Computed values

formula & space group & case & theory & remark & result & lab value \\
\hline
Li-Pd-Sn compound LiPd₂Sn & Fm3̄m & - & DFT (PBE) & - & electronic DOS in a window of about ±0.2 eV centered on the Fermi energy 0.410 states/eV per atom; mean carrier speed at the Fermi energy 8.523 10⁵ m/s & - \\
CaMn₂Ge₂ (calcium manganese germanide) & I4/mmm & (1 0 0) slab, 5.9 Å film & DFT (PBEsol) & - & work function Φ 3.84 eV & - \\
Fe-Ni compound FeNi₃ & Fm3̄m & - & WC & - & electronic DOS in a window of about ±0.4 eV centered on the Fermi energy 1.372 states/eV per atom; spin polarisation in the vicinity of the Fermi level -44.78 %; largest local magnetic moment (spin contribution) 2.731 μB & FeNi3 (Pm-3m): ordered moment 2.97 μB (for Fe, neutron diffraction) \\
Mn3Ir & P63/mmc & - & DFT (PBEsol) & doubtful: it includes the strain energy of another functional's geometry & E_form -0.19 eV atom⁻¹ & - \\
Au-Cu-Sn compound AuCu₂Sn & Ama2 & (1 0 0) slab, 4.3 Å film & PBE+rVV10L & - & electronic DOS in a window of about ±0.2 eV centered on the Fermi energy 0.401 states/eV per atom & - \\
beta-silicon nitride & - & (0001) slab, 7.3 Å film & PET-OMAD-S (machine-learned potential) & - & surface energy per unit area 2.83 J/m^2 & Si3N4 (phase not stated): mean surface energy 1.8 J/m² (clean powder) \\
Re3MoO12 & Im-3m & neutral Re vacancy, 32-atom cell, from the pure elements & DFT (PBEsol) & doubtful: it includes the strain energy of another functional's geometry & E_f 14.16 eV & - \\
NaPH₆ & R3̄m & - & HSE06 hybrid DFT & - & computed bandgap energy 1.42 eV & - \\
WVS₄ (tungsten vanadium sulfide) & P6̄m2 & Ta_W, 1 in 4 & r2SCAN meta-GGA & - & electronic DOS in a window of about ±0.4 eV centered on the Fermi energy 0.266 states/eV per atom; spin polarisation in the vicinity of the Fermi level -24.80 %; total magnetic moment per cell 3.883 μB; largest local magnetic moment (spin contribution) 0.893 μB & - \\
AgFeAs (silver iron arsenide) & P4/nmm & (0 0 1) slab, 18.0 Å film & r2SCAN meta-GGA & doubtful & electronic DOS in a window of about ±0.2 eV centered on the Fermi energy 0.427 states/eV per atom & - \\
Hf2CN & C2/m & neutral Hf vacancy (site 2 of 3), 24-atom cell & DFT (PBE) & - & average outward breathing displacement of the defect's nearest neighbours 0.096 angstrom; maximum host-atom displacement 0.151 angstrom & - \\
fluorite-type CoSi2 & Fm-3m & (111) surface, 9.3 Å film & DFT (PBEsol) & doubtful: it includes the strain energy of another functional's geometry & surface energy per unit area 1.82 J/m^2 & - \\
TiVGe₄ (titanium vanadium germanide) & F222 & - & DFT (PBE) & - & electronic DOS in a window of about ±0.2 eV centered on the Fermi energy 0.460 states/eV per atom & - \\
Ir₄Mo₂NbTaSi₄ & Pm & - & DFT (PBEsol) & - & mean atomic volume 14.3 A^3/atom & - \\
CuAuSn & I4/mmm & - & DFT (PBEsol) & - & E_form -0.13 eV atom⁻¹ & - \\
LiPtF₆ (lithium platinum fluoride) & R3̄ & neutral Liᵢ, 32-atom cell & LAK & - & electronic DOS in a window of about ±0.4 eV centered on the Fermi energy 0.476 states/eV per atom & - \\
NbP & I41md & (110) surface, 4.7 Å film & DFT-LDA & doubtful: it includes the strain energy of another functional's geometry & surface energy per unit area 2.44 J/m^2 & - \\
silica & C2 & Sb_Si (site 3 of 3), 1 in 8 & r2SCAN meta-GGA & - & total magnetic moment per cell 1 μB; largest local magnetic moment (spin contribution) 0.199 μB & - \\
ZnSiN2 & R3m & (11-20) surface, 6.1 Å film & DFT (PBE) & - & electron affinity χ 4.20 eV & - \\
Li2TaNbO6 & R3 & Zr substituting for Nb, 1 in 4 & DFT (PBEsol) & - & lattice parameter along the a axis 5.229 angstrom; lattice constant c 14.18 angstrom; average nearest-neighbor distance at the 6-coordinate dopant site 2.095 angstrom; ΔV/V (per-atom volumes) 1.033 % & - \\
Sc₂Ge₂Te₅ & P3̄m1 & neutral V_Te (next to 3 Sc), 36-atom cell, from the pure elements & MACE-MPA-0 (machine-learned potential) & doubtful: it includes the strain energy of another functional's geometry & E_f 2.18 eV & - \\
Rb₂LiFeF₆ (rubidium lithium iron fluoride) & P3̄m1 & (112̄0) slab, 12.1 Å film & DFT (PBE) & - & surface energy per unit area 0.22 J/m^2 & - \\
InAlO₃ (indium aluminum oxide) & P1 & Si_Al (6-fold site), 1 in 6 & DFT (PBE) & - & lattice parameter along the a axis 3.104 angstrom; lattice constant b 6.237 angstrom; lattice constant c 6.643 angstrom; average nearest-neighbor distance at the 6-coordinate dopant site 1.863 angstrom; ΔV/V (per-atom volumes) 0.550 % & - \\
wurtzite zinc sulfide & - & (101̄0) slab, 6.6 Å film & HSE06@PBE & - & computed bandgap energy 3.55 eV & bulk ZnS (P63mc): band gap 3.87 eV \\
HfZrN₂ (hafnium zirconium nitride) & P6̄m2 & (112̄0) slab, 7.9 Å film & DFT (PBE) & - & mean NN distance 2.171 angstrom; height difference between the highest and lowest nuclei in the film 6.331 angstrom; smallest interatomic separation 2.070 angstrom & - \\
germanium telluride & - & (100)-cut slab, about 12 Å thick, with Pb for the outermost Ge & DFT (PBEsol) & - & work function Φ 5.32 eV & - \\
Ag-Cu-Al compound Ag₂Cu₂Al & R3m & - & MACE-MPA-0 (machine-learned potential) & without LO-TO splitting & highest phonon wavenumber at q = 0 (without LO–TO splitting) 259 cm^-1 & - \\
MoW₃S₇Te & Cm & 2D form, 1 layer & PBE+D3(BJ) & - & E_form -0.74 eV atom⁻¹ & - \\
ZnMgSiO₄ & Imma & Au_Mg, 1 in 4 & AM05 & doubtful: the moment doesn't fit the electron count, so bands are partly filled on this k-mesh & total magnetic moment per cell 0.501 μB; largest local magnetic moment (spin contribution) 0.197 μB & - \\
Au-In-Sn compound Au₂In₃Sn & R3̄m & Cd_Au (next to 5 In and 3 Sn), 25% Cd & DFT (PBE) & - & electronic DOS in a window of about ±0.4 eV centered on the Fermi energy 0.365 states/eV per atom & - \\
WMoTe₄ (tungsten molybdenum telluride) & P6̄m2 & Sb_Te (next to 3 W), 1 in 16 & rev-vdW-DF2 & - & lattice parameter along the a axis 3.530 angstrom; lattice constant c 13.99 angstrom; average nearest-neighbor distance at the 3-coordinate dopant site 2.778 angstrom; ΔV/V (per-atom volumes) -0.905 % & - \\
Si₄C₃Ge & Pm & Ga_Si (next to 4 C), 1 in 16 & PET-OMat-S (machine-learned potential) & - & substitutional energy -0.24 eV & - \\